kesterite Cu2ZnSnSe4 (space group I-4) by r²SCAN → volume 23.1 Å³/atom [experiment: Cu2ZnSnSe4 (I-42m): volume 22.93 Å³/atom (diffraction)]
Cs$_{6}$CdSe$_{4}$ (space group P6$_{3}$mc) by r²SCAN → volume 42.8 Å³/atom
TaRh (space group P4/mmm) by r²SCAN → volume 15.6 Å³/atom
CaAs$_{2}$O$_{6}$ (space group P$\bar{3}$1m) by optB86b-vdW → volume 11.6 Å³/atom
Sc$_{2}$Mo$_{3}$Ge$_{4}$ (space group Pnma) by r²SCAN → volume 16.5 Å³/atom
PbLa$_{2}$Te$_{4}$ (space group I$\bar{4}$2d) by r2SCAN+rVV10 → volume 32.9 Å³/atom
CaInBr$_{3}$ (space group Cmcm) by r2SCAN+rVV10 → volume 31.7 Å³/atom
Tl2HgSnTe4 (space group I-42m) by r2SCAN+rVV10 → volume 32.5 Å³/atom [experiment: volume 31.54 Å³/atom (175 K, diffraction)]
In2GeTe4 (space group I-4), no spin by HSEsol → volume 35.0 Å³/atom
Y3Pd7As4 (space group C2/m) by r²SCAN → volume 17.8 Å³/atom
GdRu4Sn4Sb2 (space group I-42m) by r²SCAN → volume 21.0 Å³/atom
Ca$_{2}$AgIn (space group Pmma) by r²SCAN → volume 26.6 Å³/atom
Hf7WN8 (space group Fm-3m) by r2SCAN+rVV10 → volume 11.3 Å³/atom
Cu$_{2}$HgSiS$_{4}$ (space group Pmn2$_{1}$) by HSE06 → volume 19.5 Å³/atom
CdBeTe$_{2}$ (space group I$\bar{4}$2d) by r2SCAN+rVV10 → volume 27.8 Å³/atom
Cs$_{24}$Pr$_{7}$WO$_{24}$ (space group Cm) by r2SCAN0 → volume 28.0 Å³/atom